Calculated properties

formula & space group & system & experiment & theory & remark & result \\
\hline
titanium nickel silicide (TiNiSi$_{4}$) & R-3m & - & - & HSE06 & - & density of states N(E) averaged over approximately E$_{F}$ ± 0.2 eV 0.261 states/eV per atom \\
intermetallic La$_{2}$CdAl$_{7}$ & P4mm & - & - & HSE06 & doubtful: the average over energy may be far from the value at the Fermi level itself, and can even change the other way & density of states N(E) averaged over approximately E$_{F}$ ± 0.2 eV 0.362 states/eV per atom \\
intermetallic Ti$_{2}$Ru$_{4}$AgAl$_{3}$ & P4mm & - & - & r2SCAN & - & enthalpy of formation -0.68 eV per atom \\
wolframite-type GaTaO$_{4}$ & P2/c & (001) biaxial strain, ε = +2.4% & unstrained GaTaO4 (P2/c): band gap = 4.61 eV (powder, diffuse reflectance) & B3LYP & - & theoretical band gap 5.34 eV \\
Ba$_{2}$MgSeO$_{6}$ & Fm-3m & - & - & PBEsol & - & incompressibility 130 GPa \\
hcp Ag & P6$_{3}$/mmc & under +2.25% shear between [11-20] and [0001] & - & r2SCAN & without LO-TO splitting & ω$_{max}$(Γ) 161 cm^-1 \\
MgZn2Al2O6 & R3m & - & - & optB88-vdW & - & theoretical band gap 2.38 eV \\
palladium phosphide (PdP$_{2}$) & C2/c & constrained to the PdAs$_{2}$ lattice & unstrained PdP2 (C2/c): band gap = 0.65 eV & EV93 & - & theoretical band gap 0.40 eV \\